Calculated properties

At the DFT-HSE06 level, silver niobate (AgNbO3) in No. 148 shows a calculated E_g of 3.86 eV. Measurements on AgNbO3 (Pbcm) find a band gap of 2.8 eV (polycrystal, UV-vis absorption).
According to DFT-HSE06, LiTeO3 in No. 146 has a calculated E_g of 2.48 eV.